Calculated properties

PET-OMat-S (machine-learned potential) predicts that A-type lutetium oxide in P-3m1, No. 164 (+0.75% biaxial strain in the (0001) plane) has an atomic volume of 12.7 Å^3/atom. Experimentally, unstrained Lu2O3 (I213) has a volume of 13.94 Å³/atom (diffraction).
PET-OMAD-S (machine-learned potential) predicts that LiCu4PAs2 in P4/mmm, No. 123 (at 8 GPa) has an atomic volume of 16.3 Å^3/atom.
SevenNet-l3i5 (machine-learned potential) predicts that Ge5Sn in P2/m, No. 10 (-1.2% biaxial strain in the (001) plane) has an atomic volume of 25.2 Å^3/atom.
SevenNet-l3i5 (machine-learned potential) gives Cs2TaNbO6 in P4/mmm, No. 123 an atomic volume of 14.4 Å^3/atom.